According to r²SCAN+rVV10, ordered In0.5Al0.5P in R3m, no. 160 has a calculated VBM–CBM gap of 1.52 eV. When In0.5Al0.5P (zincblende random alloy, F-43m) is measured, the smallest direct gap is 2.6 eV (film, low-temperature optical absorption).
According to WC, the (11-20) face of Li2TaNbO6 in R-3, no. 148 (10.4 Å thick film) (remark: doubtful: the cells may differ in a second way, such as a distortion that only some of them made, so their differences needn't come from the stated change) has a calculated VBM–CBM gap of 3.18 eV.
According to PBE0, ZrGeO4 in P2_1/c, no. 14 has a calculated VBM–CBM gap of 5.43 eV.
According to HSE06@PBE, the (100) face of rutile GeO2 (15.6 Å thick film) has a calculated VBM–CBM gap of 3.32 eV. In the lab, bulk GeO2 (rutile, P42/mnm) shows a band gap of 4.6 eV.
According to DFT (PBE), the (11-20) face of ordered Mg0.5Zn0.5Se in P3m1, no. 156 (6.2 Å thick film) has a calculated VBM–CBM gap of 2.46 eV.
According to DFT (PBEsol), the (010) face of ordered Ge0.5Si0.5O2 in Cmmm, no. 65 (6.1 Å thick film) has a calculated VBM–CBM gap of 2.41 eV.
At the DFT (PBE) level, the (10-10) face of NiAs-type SnCu (14.6 Å thick film) shows a calculated VBM–CBM gap of 0.00 eV.
According to HSE06@PBE, the (001) face of alpha-cristobalite SiO2 (8.6 Å thick film) has a calculated VBM–CBM gap of 5.66 eV. Experiment gives bulk SiO2 (amorphous, fused silica) a band gap of 9.0 eV (298 K).